Simulation summary

Measurements on AgAlO2 (Pna21) find a band gap of 2.95 eV (powder). According to GW (G₀W₀@r2SCAN), AgAlO2 [Pna21] has a calculated least direct gap of 3.47 eV, a calculated band gap with spin-orbit coupling of 3.11 eV and a calculated least direct gap with spin-orbit coupling of 3.39 eV.

According to HSE06, Ce2O2IBr [P4mm] has a calculated least direct gap of 3.35 eV.

At the G₀W₀@r2SCAN, plus r2SCAN's shift by spin-orbit coupling level, La3CuO2S3 [Pnma, #62] (r2SCAN-optimized structure) shows a calculated least direct gap of 2.06 eV.

According to HSE06, Mg2MnTcN4 [P2, #3] has a calculated least direct gap of 1.47 eV.

According to HSE06, CaBiF6 [C2/m] has a calculated least direct gap of 1.62 eV and a calculated band gap with spin-orbit coupling of 1.39 eV.

At the GW (G₀W₀@r2SCAN) level, BiCuZrS4 [Imma] shows a calculated least direct gap of 1.17 eV, a calculated band gap with spin-orbit coupling of 0.92 eV and a calculated least direct gap with spin-orbit coupling of 1.12 eV.

At the r2SCAN+rVV10 level, Na2MgPaSe4 [P2/m, #10] shows a calculated least direct gap of 0.73 eV.

At the GW (G₀W₀@HSE06) level, Bi5CuS8 [C2, #5] shows a calculated least direct gap of 0.83 eV.

According to G₀W₀@HSE06, PtAs2 [Pa-3, #205] (r2SCAN-optimized structure) has a calculated least direct gap of 1.33 eV.

At the GW (G₀W₀@HSE06) level, AgAsS [Pnma, #62] shows a calculated least direct gap of 1.10 eV, a calculated band gap with spin-orbit coupling of 0.96 eV and a calculated least direct gap with spin-orbit coupling of 1.09 eV.

As measured, AgBr (phase not stated) has a smallest direct gap of 4.44 eV (4.2 K, exciton peak plus binding energy, optical absorption). At the G₀W₀@r2SCAN level, rock-salt AgBr [Fm-3m, #225] (r2SCAN-optimized structure) shows a calculated least direct gap of 4.12 eV.

At the GW (G₀W₀@HSE06) level, Bi2Cu2O2TeS [P4mm, #99] shows a calculated least direct gap of 1.04 eV, a calculated band gap with spin-orbit coupling of 0.53 eV and a calculated least direct gap with spin-orbit coupling of 0.65 eV.

According to G₀W₀@PBE, Cu3PS4 [Pmn21, #31] (r2SCAN-optimized structure) has a calculated least direct gap of 2.18 eV.

According to GW (G₀W₀@r2SCAN), Cu2MgO4 [Pbcm, #57] has a calculated least direct gap of 1.63 eV, a calculated band gap with spin-orbit coupling of 1.51 eV and a calculated least direct gap with spin-orbit coupling of 1.63 eV.

When Ag2MoO4 (Fd-3m) is measured, the optical gap is 3.38 eV (the highest of five samples, the lowest being 3.30 eV, at an unstated temperature, by diffuse reflectance, on a powder). According to G₀W₀@PBE, cubic Ag2MoO4 (r2SCAN-optimized structure) has a calculated least direct gap of 3.65 eV.

As measured, DyVO4 (I41/amd) has a band gap of 3.72 eV (powder, diffuse reflectance). At the G₀W₀@HSE06 level, zircon-type DyVO4 (r2SCAN-optimized structure) (remark: 4f levels left out) shows a calculated least direct gap of 5.25 eV.

According to GW (G₀W₀@r2SCAN), AgGeSbO5 [C2/c, #15] has a calculated least direct gap of 3.18 eV, a calculated band gap with spin-orbit coupling of 3.05 eV and a calculated least direct gap with spin-orbit coupling of 3.12 eV.

When Ru2Ge3 (P-4c2) is measured, the band gap is 0.34 eV (high-temperature, thermal gap). According to G₀W₀@r2SCAN, plus r2SCAN's shift by spin-orbit coupling, Ru2Ge3 [P-4c2, #116] (r2SCAN-optimized structure) has a calculated least direct gap of 0.62 eV.